1. monoclinic Zn2As2O7 [C2/c]: r2SCAN atomic volume 12 Å³/atom; vs measured: volume = 12.13 Å³/atom (240 K, diffraction)
2. cubic Mg6GeO8 [Fm-3m]: HSE06 atomic volume 10 Å³/atom
3. Cu4Si5O12 [I-4]: r2SCAN atomic volume 23 Å³/atom
4. cubic Cr3Co2O12 [P213]: r2SCAN atomic volume 14 Å³/atom
5. orthorhombic Sn2Sr8NaKSe6S2 [Pmmn]: r2SCAN atomic volume 31 Å³/atom
6. monoclinic BiAl31Sb16As16 [C2], no spin: HSEsol atomic volume 26 Å³/atom
7. monoclinic CuO2 [P21/c]: r²SCAN+U+rVV10 atomic volume 10 Å³/atom; vs measured: CuO2 (Fmmm): volume = 18.93 Å³/atom (diffraction)
8. cubic Ir [Fm-3m]: r2SCAN atomic volume 15 Å³/atom